DFT results

We ran HSE06 with spin-orbit coupling on PbSnCl2 (No. 166) and found that its E_g (HSE06+SOC) is 0.37 eV and its HSE06 topological band gap is 0.37 eV.

We ran r2SCAN on ZrTiN (Cmmm) and found that its E_form is -1.39 eV per atom.

We ran HSE06 on enargite-type copper selenophosphate and found that its computed band gap E_g is 1.07 eV. When it is measured, the band gap is 1.4 eV (powder, 295 K, diffuse reflectance).

When Ti3Nb2Tc (No. 65) is calculated with r2SCAN, the D_calc is 7.09 g/cm³, the decomposition energy (negative if stable) is 72 meV per atom, the cohesive energy per atom is 5.67 eV per atom and the D(E_F) is 1.25 per eV per atom.

When chalcopyrite AgFeSe2 is calculated with r2SCANh, the electronic band gap (r2SCANh hybrid meta-GGA) is 1.52 eV and the r²SCANh direct–fundamental gap difference is 0.18 eV. Experiment gives it a band gap of 0.23 eV (chalcopyrite).

We ran HSE06 on K4ZnO2S (No. 65) and found that its computed E_g^dir is 3.08 eV.

When CuAlSeS (No. 25) (temperature: 300, carriers: holes, doping: 19) is calculated with r2SCAN, the AMSET-calculated p-type mobility at 300 K along the axis with the second-highest mobility is 33 cm²/Vs, the relative contribution of polar optical phonons to hole scattering in the pure crystal at 300 K is 95 %, the hole mobility at p = 10¹⁹ cm⁻³ and 300 K (AMSET) is 29 cm²/Vs, the AMSET electrical conductivity at 300 K for a hole concentration of 10¹⁹ cm⁻³ is 46 S/cm, the dimensionless figure of merit at 300 K, optimized over hole concentration, for an assumed phonon thermal conductivity is 0.28 and the valence-band deformation potential is 1.3 eV.

We ran PET-OMAD on Cu3NbTe3S (No. 160) (temperature: 300) and found that its largest principal value of the lattice thermal conductivity tensor at 300 K (machine learning interatomic potential, phonon BTE) is 4.82 W/(m·K), its lowest directional lattice thermal conductivity at 300 K from the Boltzmann transport equation with a machine-learning interatomic potential is 4.45 W/(m·K), its ratio of κ_L along the most conductive direction to that along the least conductive at 300 K (Boltzmann transport, ML interatomic potential) is 1.08, its directionally averaged lattice thermal conductivity κ_L of the isotopically pure crystal at 300 K from the phonon BTE with an ML potential is 4.67 W/(m·K), its mean frequency-normalised phonon linewidth at 300 K from MLIP-based Boltzmann transport is 1.4 % and its phonon mean free path at 50% cumulative lattice thermal conductivity at 300 K (BTE, machine-learning potential) is 60.1 nm.

When RbZnVO4 (No. 14) is calculated with r2SCAN, the average volume per atom is 16.9 Å^3/atom.

When chalcopyrite CdGeAs2 (I-42d) is calculated with r2SCAN, the average volume per atom is 25.3 Å^3/atom.

We ran PBEsol on NaTi3N4 (No. 166) and found that its resistivity of a square wire of width 8 nm at 300 K is 156.6 uOhm cm.

When CaPt2Al2 (I4/mmm) is calculated with r2SCAN, the E_form is -1.11 eV per atom.

We ran r2SCAN on Hf3Mo3AlAs2 (P-62m) (remark: the magnetic order is undecided) and found that its magnetic moment per atom is 0.00 μB/atom.

When Li2AlF5 (No. 12) is calculated with r2SCAN, the computed E_g^dir is 9.05 eV.

When NaAgF4 (No. 140) (temperature: 300) is calculated with Boltzmann equation in PET-MAD, on a structure that the potential relaxed and DFT didn't, the average lattice thermal conductivity at 300 K from the Boltzmann transport equation with a machine-learned potential is 1.81 W/(m·K), the largest principal value of the lattice thermal conductivity tensor at 300 K (machine learning interatomic potential, phonon BTE) is 1.84 W/(m·K), the lowest directional lattice thermal conductivity at 300 K from the Boltzmann transport equation with a machine-learning interatomic potential is 1.75 W/(m·K), the ratio of κ_L along the most conductive direction to that along the least conductive at 300 K (Boltzmann transport, ML interatomic potential) is 1.05, the directionally averaged lattice thermal conductivity κ_L of the isotopically pure crystal at 300 K from the phonon BTE with an ML potential is 1.81 W/(m·K) and the mean frequency-normalised phonon linewidth at 300 K from MLIP-based Boltzmann transport is 4.6 %.

We ran r2SCAN+rVV10 on TlFe3Te3 (No. 176) and found that its magnetic moment per atom is 0.79 μB/atom.

When Li2TiWO6 (No. 146) is calculated with r2SCAN, the total (electronic + ionic) dielectric constant is 36.7.

We ran r2SCAN+rVV10 on beta-zirconium nitride bromide (remark: without LO-TO splitting) and found that its highest Γ-point phonon frequency is 620 cm^-1.

When LiZnI5 (Cm) is calculated with r2SCAN (remark: without LO-TO splitting), the highest Γ-point phonon frequency is 353 cm^-1.

We ran HSE06 on Rb2BaBiH (No. 123) and found that its computed band gap E_g is 1.03 eV.

When PdAg4AlO2 (No. 164) is calculated with r2SCAN, the D_calc is 8.99 g/cm³, the decomposition energy (negative if stable) is 34 meV per atom, the cohesive energy per atom is 4.20 eV per atom and the D(E_F) is 0.20 per eV per atom.

When ordered Ba0.25Sr0.75 (No. 221) is calculated with PBEsol, quasi-harmonic to first order, the orientationally averaged linear TEC α at T = 300 K (GGA-PBEsol) is 20.3 ppm/K, the GGA-PBEsol mean Grüneisen coefficient at 300 K is 0.88 and the α_V B_T (300 K, PBEsol) is 0.69 MPa/K.

When ordered NaIn0.5Al0.5Te2 (No. 82) is calculated with at 0 K, r2SCAN+rVV10, the max. clamped EO coefficient r_ij is 5.01 pm/V, the highest clamped EO figure of merit n³r is 65.7 pm/V and the maximum clamped electro-optic figure of merit n³r/ε (ε along the field) is 7.84 pm/V.

When SmNi2Sb2 (P4/nmm) is calculated with r2SCAN, with a core hole, the average Ni 2p3/2 binding energy (core-hole method) is 852.47 eV and the range of Ni 2p3/2 core-level binding energies across sites is 0.47 eV.